First-principles data

At the GGA-PBEsol level, ZrScCo₄Si₄ (Cmmm) shows a volume of 13.2 Å³/atom.
According to r²SCAN, copper (Fm3̄m) (pressure: 4.5 GPa) has a volume of 11.2 Å³/atom. Experimentally, Cu (Fm-3m) at ambient pressure has a volume of 11.79 Å³/atom (293 K, diffraction).
At the PW91 level, Li₅Cd₂ (R3̄m) shows a volume of 18.1 Å³/atom.
According to GGA-PBE, wurtzite boron monophosphide (P6₃mc) (+2% equibiaxial strain in (0001)) has a volume of 12.2 Å³/atom. When unstrained BP (F-43m) is measured, the volume is 11.77 Å³/atom (diffraction).
At the rigid-ion Morse (force field) level, rutile SnO2 (P42/mnm) (+3% biaxial strain in the (001) plane) shows a volume of 12.5 Å³/atom. As measured, unstrained SnO2 (P42/mnm) has a volume of 11.97 Å³/atom (diffraction).
At the LDA level, CaCuP (P63/mmc) shows a volume of 17.3 Å³/atom.
At the GGA-PBEsol level, rock-salt ZnO (Fm-3m) shows a volume of 9.8 Å³/atom. When ZnO (P63mc) is measured, the volume is 11.90 Å³/atom (293 K, diffraction).
According to GGA-PBEsol, SrAl2Ge2 (P-3m1) has a volume of 22.7 Å³/atom.
At the SevenNet-0 (machine-learned potential) level, ordered Sn₀.₁₂₅Si₀.₈₇₅ (I4̄2m) shows a volume of 21.8 Å³/atom.
According to PBE+D3(BJ), brucite (MgH₂O₂) has a volume of 7.9 Å³/atom. Experiment gives MgH2O2 (P-3m1) a volume of 8.20 Å³/atom (diffraction).
At the GGA-PBEsol level, Cd2SSe (P3m1) shows a volume of 26.5 Å³/atom.
At the GGA-PBEsol level, CaCd2P2 (P-3m1) shows a volume of 21.7 Å³/atom. In experiments on it, the volume is 22.28 Å³/atom (diffraction).
At the WC level, beta-dimagnesium silicide (+3% axial strain in the [001] direction) shows a volume of 22.0 Å³/atom. In the lab, unstrained Mg2Si (Fm-3m) shows a volume of 21.34 Å³/atom (diffraction).
At the PET-OMAD-S (machine-learned potential) level, HfZr₂N₃ (I4/mmm) shows a volume of 11.6 Å³/atom.
At the PET-OMAD-S (machine-learned potential) level, rhombohedral germanium(II) telluride (+2.4% equibiaxial strain in (0001)) shows a volume of 26.5 Å³/atom. Measurements on unstrained GeTe (Fm-3m) find a volume of 26.81 Å³/atom (diffraction).
According to GGA-PBE, CaZn₂Sb₂ (P3̄m1) has a volume of 26.1 Å³/atom. When it is measured, the volume is 25.50 Å³/atom (diffraction).
According to GGA-PBE, alpha-Ti (P63/mmc) (-1.6% biaxial strain in the (0001) plane) has a volume of 17.0 Å³/atom. Measurements on unstrained Ti (P63/mmc) find a volume of 17.64 Å³/atom (diffraction).
At the GGA-PBEsol level, WRuSi (F4̄3m) shows a volume of 16.0 Å³/atom.
At the PET-OMAD-S (machine-learned potential) level, zinc-blende Si₀.₅Ge₀.₅ shows a volume of 21.2 Å³/atom.
At the WC level, ZnTe (F-43m) shows a volume of 28.8 Å³/atom. In the lab, it shows a volume of 28.22 Å³/atom (diffraction).
At the optB88-vdW level, wurtzite magnesium telluride shows a volume of 34.2 Å³/atom. When it is measured, the volume is 32.42 Å³/atom (diffraction).
At the GGA-PBEsol level, OsAl₂ (I4/mmm) (-0.5% equibiaxial strain in (110)) shows a volume of 13.7 Å³/atom.
At the PW91 level, HfZr₂CN₂ (P3̄m1) shows a volume of 12.3 Å³/atom.
According to MACE-MPA-0+D3(BJ) (machine-learned potential), orthorhombic SiS2 (Ibam) (+3.6% uniaxial strain along [100]) has a volume of 24.5 Å³/atom. Experiment gives unstrained SiS2 (Ibam) a volume of 24.96 Å³/atom (diffraction).
At the GGA-PBEsol level, layered LiRhO2 (R-3m) (+1.6% uniaxial strain along [11-20]) shows a volume of 9.4 Å³/atom.
According to PET-OMAD-S (machine-learned potential), TaVAl₆ (Cmmm) has a volume of 15.1 Å³/atom.
At the WC level, hawleyite (cadmium(II) sulfide) shows a volume of 24.5 Å³/atom. Experimentally, CdS (F-43m) has a volume of 24.81 Å³/atom (diffraction).
According to LAK, Ca₂PdO₃ (Immm) has a volume of 13.6 Å³/atom.
According to GGA-PBEsol, breithauptite (nickel monoantimonide) (P6₃/mmc) (pressure: 10 GPa) has a volume of 15.8 Å³/atom. Experiment gives NiSb (P63/mmc) at ambient pressure a volume of 17.28 Å³/atom (diffraction).
At the GGA-PBEsol level, body-centered cubic elemental rubidium (+1.6% equibiaxial strain in (001)) (remark: doubtful: the k-mesh, or the interpolation on it, may be too coarse) shows a volume of 86.3 Å³/atom. In experiments on unstrained Rb (Im-3m), the volume is 87.10 Å³/atom (5 K, diffraction).
At the PW91 level, cubic potassium zinc trifluoride shows a volume of 13.8 Å³/atom. In experiments on it, the volume is 13.29 Å³/atom (diffraction).
According to SevenNet-0 (machine-learned potential), rock-salt strontium monotelluride (+2.4% equibiaxial strain in (110)) has a volume of 39.2 Å³/atom.